formula, symmetry, functional, volume per atom [Å³ per atom], observed
trigonal Ba₃Lu₂MoO₉, P3̄m1, r2SCAN meta-GGA, 14.9, -
cubic BaNb₂Si₃O₁₂, P2₁3, r2SCAN meta-GGA, 14.6, -
tetragonal SrIrN, P4/mmm, r2SCAN+rVV10, 18.7, -
hexagonal K, P6₃/mmc, r2SCAN meta-GGA, 79.3, "K (Im-3m): volume 72.23 Å³/atom (78 K, diffraction)"
K2Cd2SnSb, P4mm, r2SCAN meta-GGA, 32.0, -
orthorhombic Re₄Tc, Cmcm, r2SCAN meta-GGA, 14.6, -
cubic Sc₆TlPbC₂, Fm3̄m, r2SCAN meta-GGA, 18.8, -
tetragonal LaW₂O₆, P4/mmm, r2SCAN meta-GGA, 13.4, -